Calculated properties

compound  symmetry  case  experimental value  functional  remark  result
BaScSiF  P4/nmm  -  -  v2-sregTM  -  calculated smallest valence-to-conduction band gap at the same k-point 0.743 eV
GaAl3As3Bi  Pmm2  -  -  MS1  -  V/N 25.3 Å^3/atom
TiW2RuN2  Imm2  -  -  HSE06 hybrid DFT  -  calculated bandgap energy 0.00 eV
Na2YScSeS3  Pm  -  -  DFT (PBEsol)  without LO-TO splitting  top zone-centre optical mode 295 1/cm
NbTiGeSi3  C2  -  -  optB88-vdW  doubtful: it includes the strain energy of another functional's geometry  ΔHf -0.38 eV per atom
Zr4CO3  P2/m  in the unit cell of Zr4CN3  -  r2SCAN meta-GGA  -  mean nearest-neighbour distance 2.285 Å; ⟨d⟩ from the O site to its 6 NNs 2.323 Å
SrPdNi4  P-6m2  -  -  DFT (PBEsol)  -  ΔHf -0.05 eV per atom
Ti3W3Au2  R32  -  -  DFT (PBEsol)  -  C33 290.9 GPa; C44 101.2 GPa; Poisson's ratio (Voigt–Reuss–Hill average) 0.316; polycrystalline P-wave velocity 4.821 km s⁻¹; vt (polycrystal) 2.501 km s⁻¹; ΘD (elastic) 331.9 K
CsHS  P21/m  +0.5% biaxial strain in the (010) plane  -  r2SCAN meta-GGA  -  lowest optical-branch frequency at the BZ center (negative for an imaginary mode) 22.29 1/cm; relative permittivity εr (electronic contribution, averaged over directions) 2.680; polarization-averaged long-wavelength refractive index 1.637
CdAg  R-3m  -  CdAg (Pm-3m): formation enthalpy -18 kJ/mol, or -0.093 eV/atom  PET-OMat-S (machine-learned potential)  -  ΔHf -0.05 eV per atom
Ag5ScF8  C2/m  -  -  DFT (PBEsol)  -  electron effective mass m* 0.55 m₀
Cd2SiO4  C2/m  -  -  DFT-LDA  -  calculated bandgap energy 1.03 eV